DFT results

We ran r2SCAN+rVV10 on CrOF (Pmn21) and found that its calculated energy gap is 1.90 eV.
We ran r2SCAN meta-GGA on VCrAsO6 (C2) and found that its net spin moment is 0.00 Bohr magnetons per atom.
When Al3AgTe5 (P21) is calculated with HSE06 hybrid DFT, the calculated energy gap is 2.07 eV.
We ran r2SCAN+rVV10 on Ta3AgBa2O10 (C2/m) and found that its volume per atom is 14.6 Å3/atom.
When Mn2NpGe2 (I4/mmm) is calculated with r2SCAN meta-GGA, the E_f is -0.51 eV/atom.
When AuNa4Cs (I4/mcm) is calculated with r2SCAN meta-GGA, the E_f is -0.10 eV/atom.
When LiUOsO6 (R3) is calculated with r2SCAN meta-GGA, the E_f is -2.23 eV/atom.
When Ta4C2PS2 (P63/mmc) is calculated with r2SCAN+rVV10, the net spin moment is 0.00 Bohr magnetons per atom.
We ran r2SCAN meta-GGA on Ba2LuNbO6 (Fm-3m) and found that its net spin moment is 0.00 Bohr magnetons per atom.
We ran HSE06 hybrid DFT on LiZnN (F-43m) and found that its calculated energy gap is 1.89 eV. Experimentally, LiZnN (F-43m) has a band gap of 1.91 eV (at an unstated temperature).
When SnPdEr (Pnma) is calculated with DFT (PBE), the E_f is -0.90 eV/atom.
When thallium tetrafluoroborate (Pnma) is calculated with r2SCAN meta-GGA, the net spin moment is 0.00 Bohr magnetons per atom.